Simulation summary

Compound, Symmetry, System, expt., Functional, Remark, Result
AuGaTe2, P4/nmm, +1.5% equibiaxial strain in (001), -, GGA-PBE, -, density of electronic states g(E) within roughly 0.2 eV on either side of the Fermi level 0.438 states/eV per atom; direction-averaged in-plane stress σip (positive for tension) 1.876 GPa
Cu4OsN4, P-43m, -, -, GGA-PBEsol, -, crystal density 8.435 g/cm^3; avg. NN distance rNN 1.948 angstrom; length of lattice vector a 4.619 angstrom; first-shell ⟨d⟩ at the Cu site 2.146 angstrom
ScTlS2, P63/mmc, -, -, LAK, -, average electron effective mass 1.29 m_0
Ag2CuSn, P-6m2, -, -, GGA-PBE, doubtful, average Fermi velocity 10.60 10⁵ m/s
KCaZrNbO6, F-43m, -, -, GGA-PBEsol, -, ΔEf -2.9 eV per atom
Fe10Si6C, P-31m, -, -, GGA-PBE, -, atomic volume 11 Å³ per atom
CsGeI3, R3m, +1% equibiaxial strain in (11-20), "unstrained CsGeI3 (R3m): volume 42.79 Å³/atom (293 K, diffraction)", r²SCAN, -, atomic volume 46 Å³ per atom
SrMn3Pb6, Cmcm, -, -, GGA-PBE, -, magnetic moment 1.0 μB per atom
HgBeS2, P4/mmm, -, -, GGA-PBEsol, -, density of electronic states g(E) within roughly 0.2 eV on either side of the Fermi level 0.249 states/eV per atom; average Fermi velocity 6.754 10⁵ m/s
rock salt HfN, Fm-3m, -, -, GGA-PBEsol, -, density of electronic states g(E) within roughly 0.2 eV on either side of the Fermi level 0.301 states/eV per atom; average Fermi velocity 11.02 10⁵ m/s
Cu3Rh, R-3m, -, -, GGA-PBE, -, density of electronic states g(E) within roughly 0.2 eV on either side of the Fermi level 0.691 states/eV per atom; average Fermi velocity 4.173 10⁵ m/s; direction-averaged Drude plasma frequency 6.521 eV; Drude ħω_p (ab-plane component) 6.769 eV; Drude ħω_p (c-axis component) 5.995 eV; directionally averaged resistivity–mean free path product 8.019 10⁻¹⁶ Ω m²
LiGaO2, I4_1/amd, -, -, GGA-PBEsol, -, ΔEf -2.1 eV per atom
Al8AsP3Sb4, R3m, -, -, GGA-PBEsol, -, theoretical bandgap energy 0.3 eV
KBiO2, R-3m, -, -, PET-MAD-S 1.6 (machine-learned potential), -, softest optical mode frequency at q = 0 (negative if unstable) -67.54 1/cm
BeZnSe2, P3m1, applied [1-100]–[0001] shear of +3%, -, TASK, -, theoretical bandgap energy 3.8 eV
In2ScAlAs4, P3m1, -, -, GGA-PBE, doubtful: it includes the strain energy of another functional's geometry, ΔEf -0.4 eV per atom
InBiPBr, -, "2D sheet, both in-plane lattice constants changed by +1%", -, MS2, without LO-TO splitting, top zone-centre optical mode 246 1/cm
Nb2WMoSe8, Pmm2, -, -, rev-vdW-DF2, -, length of lattice vector a 3.379 angstrom; lattice parameter b 12.85 angstrom; c-axis lattice parameter 5.850 angstrom; crystal density 7.173 g/cm^3; avg. NN distance rNN 2.559 angstrom
SnTi2MoS8, P3m1, -, -, optB88-vdW, -, density of electronic states g(E) within roughly 0.4 eV on either side of the Fermi level 0.286 states/eV per atom
TiSiC2, P6_3mc, -, -, PET-OMat-S (machine-learned potential), without LO-TO splitting, top zone-centre optical mode 780 1/cm
hexagonal Gd2O3, P-3m1, uniaxial strain ∥ [1-100]: -3%, "unstrained Gd2O3 (Ia-3): highest zone-centre phonon 569 cm⁻¹ (powder, Raman)", SevenNet-0 (machine-learned potential), without LO-TO splitting, top zone-centre optical mode 458 1/cm
3C-SiC, F-43m, -, -, WC, doubtful: it includes the strain energy of another functional's geometry, ΔE relative to P63mc 0.97 meV per atom
Bi-IV, -, -, Bi (R-3m): volume 35.38 Å³/atom (diffraction), GGA-PBEsol, -, atomic volume 31 Å³ per atom
HfZr3O8, Pm, +2.4% equibiaxial strain in (001), -, GGA-PBE, -, hole conductivity effective mass (directional harmonic mean) 3.052 m_0